[PBEsol] ScInGa2Al4O12 [P1]: electron effective mass m* = 0.34 m_e
[HSE06] MoSTe [P6_3mc]: theoretical band gap Eg = 0.93 eV
[PBEsol] Nb3Au2 [I4/mmm]: atomic volume = 17.2 Å^3/atom; vs lab value: volume 17.34 Å³/atom (diffraction)
[PBE+D3(BJ)] GeP [C2/m], sheet, 3 layers: ionization potential = 4.79 eV